Task: estimate the PBEsol result for ordered Si0.75Ge0.25 (P-4m2).
Answer: θ_D from elastic constants 517.6 K

Q: What does rev-vdW-DF2 give for a neutral W-on-Sb antisite defect (WSb) in WZrSb2Cl2 (P-6m2) (relative to the pure elements, supercell of 24 atoms)?
A: The E_f is 1.42 eV.

Q: What does BLYP give for a (001) slab of NaCl-type CaSe (film 17.9 angstroms in thickness)?
A: The CBM depth below vacuum is 2.33 eV.
As measured, CaSe (Fm-3m) has an electron affinity of 2.32 eV (temperature dependence of conductivity and thermionic emission).

Task: estimate the HSE06 result for a neutral In-on-As antisite defect (InAs) in In3P2As (Pmm2) (24 atoms per supercell) (remark: doubtful: the moment doesn't fit the electron count, so bands are partly filled on this k-mesh).
Answer: theoretical E_LUMO − E_HOMO 0.000 eV, net spin magnetization integrated over the cell 0.999 μ_B and max. atomic spin moment m_s 0.161 μ_B

Q: What does HSE06 give for a (010) slab of ordered InBr0.5I0.5 (Amm2) (film 9.3 angstroms in thickness)?
A: The theoretical band-gap energy is 1.82 eV.

Q: What does LDA give for ordered Sn0.2Si0.8C (P3m1)?
A: The lattice parameter along the a axis is 3.160 Å and the lattice parameter c is 13.00 Å.

Q: What does PBE+D3(BJ) give for N substituting for S (site 2 of 3) in W4S3Se5 (P3m1) (1 in 9)?
A: The lattice parameter along the a axis is 3.225 Å, the lattice parameter c is 24.94 Å, the avg. dopant–NN distance (3 neighbors) is 2.019 Å and the change in average atomic volume is -0.887 %.

Q: What does PET-MAD-S 1.6 (machine-learned potential) give for a sheet of WMoS3Se (Cm) (1 monolayer) (remark: doubtful: it includes the strain energy of another functional's geometry)?
A: The heat of formation is -0.88 eV/atom.

Q: What does LAK give for a neutral Ge vacancy (VGe) in ordered Ge0.125Si0.875 (Pm) (32 atoms per supercell) (remark: doubtful)?
A: The net spin magnetization integrated over the cell is 1.979 μ_B.

Task: estimate the PET-OMat-S (machine-learned potential) result for a (100) slab of SrPtGe3 (I4mm) (film 4.5 angstroms in thickness).
Answer: surface energy per unit area 0.64 J/m^2

Q: What does PBE give for a (111) slab of MoCo3 (Pm-3m) (film 8.2 angstroms in thickness)?
A: The work function φ is 5.08 eV.

Task: estimate the BLYP result for a neutral Br vacancy in CsLuAsBr (P-6m2) (32-atom cell) (remark: doubtful: the moment doesn't fit the electron count, so bands are partly filled on this k-mesh).
Answer: net spin magnetization integrated over the cell 0.556 μ_B and max. atomic spin moment m_s 0.077 μ_B